DFT results

DFT (PBE) run on LiBO (Pnma) finished: computed bandgap = 0.00 eV
r2SCAN meta-GGA run on monoclinic NaSbTe2 (Cc) finished: computed bandgap = 0.69 eV [experiment: NaSbTe2 (alloy, Fm-3m): band gap = 0.47 eV]
HSE06 hybrid DFT run on MnSe2 (Pnnm) finished: computed bandgap = 0.57 eV
HSE06 hybrid DFT run on tetragonal LuHf2TaO8 (I-42m) finished: computed bandgap = 5.93 eV
r2SCAN meta-GGA run on Ta5B3N (P21/m) finished: computed bandgap = 0.00 eV
HSE06 hybrid DFT run on triclinic RuB2P6 (P1) finished: computed bandgap = 2.04 eV
r2SCAN meta-GGA run on orthorhombic TiMnAl (Imma) finished: computed bandgap = 0.00 eV
r2SCAN meta-GGA run on triclinic LiZnAsO3 (P-1) finished: computed bandgap = 3.73 eV
HSE06 hybrid DFT run on rhombohedral zirconium nitride bromide (ZrNBr) (R-3m) finished: computed bandgap = 2.36 eV
r2SCAN meta-GGA run on monoclinic Th7B2C3 (Pm) finished: computed bandgap = 0.00 eV
HSE06 hybrid DFT run on tetragonal Cs2CuAlCl6 (I-42m) finished: computed bandgap = 4.60 eV
r2SCAN meta-GGA run on orthorhombic CdNi(CN)4 (Immm) finished: computed bandgap = 2.06 eV
HSE06 hybrid DFT run on CaCO3 (P213) finished: computed bandgap = 6.97 eV
GW (G0W0@HSE06) run on orthorhombic AuInTe2 (Ibam), start: HSE06 finished: computed bandgap = 1.64 eV
HSE06 hybrid DFT run on triclinic TeSe (P1) finished: computed bandgap = 1.04 eV [experiment: Se0.5Te0.5 (alloy, P3121): optical gap = 0.75 eV (approximate, nominal composition, optical absorption)]
r2SCAN meta-GGA run on Gd3InN (Pm-3m) finished: computed bandgap = 0.00 eV